Mn2IrPtSn2 (space group P-4m2)
functional: TM
average DOS within approximately ±0.4 eV of the Fermi level: 0.712 states/eV per atom
DOS spin polarization near E_F: -23.11 %
highest spin magnetic moment among all atomic sites: 3.670 μB
expt.: MnPt0.5Ir0.5Sn (alloy, cubic half-Heusler, F-43m): ordered moment = 3.17 μB (for Mn, 2 K, powder neutron diffraction)

KCuFCl2 (space group I4/mcm), (1 0 0) facet, film 10.5 angstroms in thickness
functional: GGA-PBEsol
specific surface energy: 0.22 J m-2

Ba2GaAl4Si3 (space group P-4m2), neutral Ga-on-Al antisite (site 2 of 3), 30-atom cell, from the pure elements
functional: r²SCAN
E_form: -0.16 eV

Ag3Cu4 (space group Cm), (0 1 0) facet, film 5.5 angstroms in thickness
functional: HSE06
calculated E_g: 0.00 eV

Ti2MoAu (space group P4/mmm), (1 1 0) facet, film 4.5 angstroms in thickness
functional: GGA-PBEsol
workfunction: 4.31 eV

TaPt2SSe5 (space group P3m1)
functional: sX-LDA
average DOS within approximately ±0.4 eV of the Fermi level: 0.226 states/eV per atom

BaCu3InS4 (space group Ama2), point defect Al_In, sublattice concentration 1/4
functional: PET-MAD-S 1.6 (machine-learned potential)
energy of substitution: -1.36 eV

Ag2BiSbO2S2 (space group Imma)
functional: rev-vdW-DF2
atomic volume: 17.4 Å³/atom